Simulation summary

We ran PBEsol on HSE06 bands + SOC on 2H-SnS2 (space group P-3m1) (+1% biaxial strain in the (0001) plane) and found that its μ_n (directional avg., T = 300 K) is 73.46 cm²/Vs, its μ_n (∥ strain plane, avg., 300 K) is 76.85 cm²/Vs, its out-of-plane electron mobility at 300 K under in-plane strain is 66.69 cm²/Vs, its μ_p at 300 K (isotropic average) is 20.64 cm²/Vs, its average hole mobility in the strained plane at 300 K is 6.242 cm²/Vs and its mobility of holes along the normal to the strained plane at T = 300 K is 49.45 cm²/Vs. As measured, SnS2 (P-3m1) has an electron mobility of 46 cm²/(V s) (single crystal, 298 K, n-type, vapor transport, annealed 500 C in <1 atm sulfur).
We ran r2SCAN on strontium disilicide (space group P-3m1) and found that its lowest zone-centre optic mode frequency (negative when imaginary) is 152.3 1/cm, its ρ_ab (phonon-limited, 300 K) is 22.60 uOhm cm, its phonon contribution to the c-axis resistivity at 300 K is 35.30 uOhm cm, its λ_e-ph is 0.209 and its electron MFP at 300 K is 17.88 nm.
We ran GLLB-SC on griceite (lithium fluoride) and found that its effective mass of electrons is 0.90 m_0.
We ran BLYP+D3(BJ) on Föppl-structure lithium peroxide (at 4.5 GPa) and found that its mean atomic volume is 7.4 Å^3/atom. Experimentally, LiO (P63/mmc) at ambient pressure has a volume of 8.37 Å³/atom (diffraction).
When RhCuTi2 (space group P4/mmm) is calculated with PBEsol, the second-order elastic constant C13 is 161.4 GPa, the second-order elastic constant C33 is 200.8 GPa, the second-order elastic constant C44 is 59.70 GPa, the direction-averaged Drude plasma frequency is 4.075 eV, the Drude plasma frequency for light polarized in the basal plane is 4.462 eV and the c-axis unscreened plasma energy is 3.164 eV.
We ran PBEsol on HfSn3O8 (space group Immm) and found that its theoretical band gap is 1.67 eV.
We ran MACE-MPA-0 (machine-learned potential) on α-GeTe (space group R3m) (at 3 GPa) (remark: doubtful) and found that its mean atomic volume is 25.7 Å^3/atom. When GeTe (Fm-3m) at ambient pressure is measured, the volume is 27.16 Å³/atom (diffraction).
We ran LDA on KLaO2 (space group R-3m) and found that its polycrystalline shear modulus in the Voigt-Reuss-Hill approximation is 41.14 GPa, its VRH-averaged elastic modulus E is 105.1 GPa, its second-order elastic constant C11 is 177.9 GPa, its second-order elastic constant C12 is 65.76 GPa and its second-order elastic constant C13 is 39.95 GPa.